Computed values

We ran MACE-MPA-0 (machine-learned potential) on Heusler TiCo2Sn (+3% biaxial strain parallel to (110)) and found that its volume is 14.3 Å³/atom. Measurements on unstrained TiCo2Sn (Fm-3m) find a volume of 13.91 Å³/atom (diffraction).
We ran DFT (PBEsol) on CoAgAl6 (#160) and found that its volume is 15.3 Å³/atom.
We ran HSE06 hybrid DFT on MgLi2SnS4 (#121) and found that its volume is 22.0 Å³/atom.
When Hf4GaGeSi2 (#187) is calculated with OFR2, the volume is 19.4 Å³/atom.